C4H5N2O3P (P21/c): calculated and measured properties

Volume
- calculated, r2SCAN+rVV10: 10.23 Å³/atom
- calculated, rVV10: 10.47 Å³/atom
- calculated, r2SCAN+D3(BJ): 10.35 Å³/atom
- calculated, PET-MAD-S 1.6+D3(BJ) (machine-learned potential): 10.33 Å³/atom
- experiment: 10.90 Å³/atom (293 K, diffraction)